HSE06 gives K2TaNbO6 (space group R3) a theoretical lowest direct bandgap of 5.88 eV, a theoretical band-gap energy (incl. SOC) of 5.74 eV, a D_calc of 4.87 g/cm3 and an energy above the lowest-energy combination of other phases of 8 meV/atom. Measurements on KTa0.5Nb0.5O3 (alloy) find a band gap of 3.6 eV.

HSE06 gives In₂CaTe₂ (space group R-3m) a theoretical lowest direct bandgap of 0.97 eV and a theoretical band-gap energy (incl. SOC) of 0.17 eV.

r²SCAN+U+rVV10 predicts that Co4Mn9O26 (space group C2/c) has a theoretical lowest direct bandgap of 1.51 eV.

HSE06 predicts that WHfMgN₄ (space group P4₁22) has a theoretical lowest direct bandgap of 2.52 eV and a theoretical band-gap energy (incl. SOC) of 2.52 eV.

HSE06 gives SnMgLi₂Se₄ (space group Aem2) a theoretical lowest direct bandgap of 2.65 eV and a theoretical band-gap energy (incl. SOC) of 2.57 eV. In experiments on SnMgLi2Se4 (orthorhombic diamond-like, Pmn21), the band gap is 2.62 eV (powder, 300 K, UV-vis-NIR diffuse reflectance).

HSEsol predicts that Ga₄BeLiAs₅ (space group I-4) has a theoretical lowest direct bandgap of 1.80 eV, a theoretical band-gap energy (incl. SOC) of 1.54 eV, a D_calc of 5.09 g/cm3 and an energy above the lowest-energy combination of other phases of 40 meV/atom.

HSE06 gives β-Al2TiO5 (space group Cmcm) a theoretical lowest direct bandgap of 5.02 eV.

HSE06 predicts that Al₈Mg₄Bi₂Te₁₃ (space group I-4) has a theoretical lowest direct bandgap of 2.47 eV and a theoretical band-gap energy (incl. SOC) of 2.12 eV.